Simulation summary

Compound	Space group	Case	experimental value	Theory	Remark	Result
zirconium titanium nitride (Zr4TiN5)	C2/m, monoclinic	-	-	rVV10	doubtful: it includes the strain energy of another functional's geometry	formation energy -1.77 eV/atom
zirconium titanium molybdenum nitride (ZrTi2Mo2N5)	C2/m, monoclinic	-	-	PET-OMat-S (machine-learned potential)	-	formation energy -1.17 eV/atom
copper iron chloride (CuFeCl4)	-	2D sheet	-	PBEsol	-	unit-cell parameter a 3.407 Å; length of lattice vector b 6.287 Å; mean nearest-neighbor separation 2.374 Å; vertical distance between the top and bottom atoms 2.875 Å; shortest bond length from Fe to its first coordination sphere 2.395 Å; longest Fe–X distance (X = first-shell neighbor) 2.430 Å
GaIn2PAs2	Cm, monoclinic	-	-	PET-OMat-S (machine-learned potential)	-	V/N 26.5 Å3/atom
CoCuGeSi	Pm	-	-	PBEsol	-	shortest bond length from Ge to its first coordination sphere 2.311 Å; longest Ge–X distance (X = first-shell neighbor) 2.760 Å
MoFe2B4	Immm	-	-	LDA	-	magnetization M 0.18 Bohr magnetons per atom
yttrium gallium oxide (Y3GaO6)	Cmc21, orthorhombic	-	band gap = 5.49 eV (powder, UV-visible absorption)	GLLB-SC	-	calculated bandgap 6.58 eV
Ti2ZrN2O	I4mm, tetragonal	-	-	RPBE	-	mean density of states in a window of roughly ±0.2 eV centred on EF 0.528 states/eV per atom
thallium copper tin sulfide (Tl2Cu2SnS4)	Ibam, orthorhombic	+2.4% (100) biaxial strain, out-of-plane dimension fixed	-	PET-OMat-S (machine-learned potential)	-	elastic strain energy 5.025 meV per atom; avg. in-plane stress (+ = tension) 1.341 GPa
Cd2AsI	P3m1, trigonal	-	-	PBEsol+D3(BJ)	doubtful	C44 0.39 GPa; isotropic Poisson ratio (VRH) 0.432
Na2ClBr	R-3m, rhombohedral	under biaxial strain of +1% in the (10-10) plane	-	PBE0@PBE	-	calculated bandgap 6.01 eV
indium aluminum nitride (In5Al2N7)	C2, monoclinic	under biaxial strain of -1.6% in the (001) plane	-	PBEsol	-	harmonic average of the effective mass of holes over crystal directions 0.214 m_0; elastic strain energy 5.196 meV per atom; avg. in-plane stress (+ = tension) -3.689 GPa